PbMgSSe in P4/mmm
functional: PET-OMat-S (machine-learned potential)
lowest Γ-point phonon frequency excluding acoustic modes (imaginary reported as negative): -152.0 cm^-1

BAl3As4 in Amm2
functional: GGA-PBEsol
volume per atom: 20.5 A^3/atom

lithium zinc nitride LiZnN in F-43m
functional: GGA-PBE
calculated energy band gap: 0.71 eV
measured: band gap 1.98 eV (photoacoustic spectroscopy)

ZnHg7Se3Te5 in R3m, (0001)-plane biaxial strain: +2.25%
functional: GGA-PBEsol
volume per atom: 32.5 A^3/atom

TiTaW2N4 in P3m1, at 1.5 GPa
functional: r²SCAN
mean density of states in a window of roughly ±0.2 eV centred on EF: 0.474 states/eV per atom

Pt-Cd-Ga compound Pt3Cd3Ga2 in Pmm2
functional: LAK
mean density of states in a window of roughly ±0.2 eV centred on EF: 0.284 states/eV per atom

Mg2OS in P-6m2, at 10 GPa
functional: AM05
volume per atom: 12.4 A^3/atom

titanium vanadium oxide TiVO4 in I-4m2, uniaxial strain ε = +1% along [001]
functional: GGA-PBE
total magnetic moment per atom: 0.17 μB per atom

SiHfCN in P4/mmm
functional: GGA-PBE
density: 8.781 g cm⁻³
⟨dNN⟩: 2.159 angstrom
lattice parameter a: 3.054 angstrom
c lattice constant: 4.717 angstrom
mean distance between the silicon site and the 6 closest atoms: 2.226 angstrom

titanium oxide TiO2 in P3_221
functional: GGA-PBEsol
formation enthalpy: -3.01 eV/atom
measured: TiO2 (phase not stated): formation enthalpy -944.7 kJ/mol, or -3.264 eV/atom (298 K)

terbium cobalt silver boride TbCoAgB2 in I-4m2
functional: PET-OMat-S (machine-learned potential)
polycrystalline shear modulus in the Voigt-Reuss-Hill approximation: 74.57 GPa
E_VRH: 191.8 GPa
elastic constant C11: 205.1 GPa
elastic constant C12: 129.7 GPa
elastic constant C13: 103.6 GPa
elastic constant C33: 265.2 GPa

GeSb2Te4 in I-4m2
functional: MACE-MPA-0 (machine-learned potential)
volume per atom: 32.1 A^3/atom

lead zirconium titanium oxide Pb2ZrTiO6 in P4/mmm
functional: SevenNet-0 (machine-learned potential)
lowest Γ-point phonon frequency excluding acoustic modes (imaginary reported as negative): -223.8 cm^-1

barium telluride BaTe2 in I4/mcm, (001)-plane biaxial strain: +2%
functional: GGA-PBEsol
lattice parameter a: 7.208 angstrom
c lattice constant: 8.786 angstrom
density: 5.712 g cm⁻³
⟨dNN⟩: 3.056 angstrom
minimum first-shell distance around Te: 2.806 angstrom
maximum distance from Te to its first-shell neighbors: 2.806 angstrom
measured: unstrained BaTe2 (I4/mcm): a = 7.181, c = 8.898 Å (single crystal, single-crystal X-ray diffraction)

tungsten tin selenide WSnSe4 in P3m1
functional: r²SCAN+rVV10+SOC
mean density of states in a window of roughly ±0.2 eV centred on EF: 0.285 states/eV per atom

Y-Cr-Co compound YCrCo4 in Immm
functional: GGA-PBE
lattice parameter a: 5.005 angstrom
unit cell dimension b: 7.753 angstrom
c lattice constant: 8.628 angstrom